We ran DFT (r2SCAN) on Tb3Al [P63/mmc] and found that its V/N is 27.0 Å³/atom.

Experiment gives PrScO3 (Pnma) a volume of 13.01 Å³/atom (298 K, diffraction). When praseodymium scandate (PrScO3) [Pnma] is calculated with DFT (r2SCAN), the V/N is 13.2 Å³/atom.

In the lab, TaIr (Pmma) shows a volume of 15.47 Å³/atom (diffraction). When TaIr [Cmcm] is calculated with DFT (r2SCAN), the V/N is 16.4 Å³/atom.

When TiNb2C3 [P-3m1] is calculated with DFT (r2SCAN), the V/N is 10.9 Å³/atom.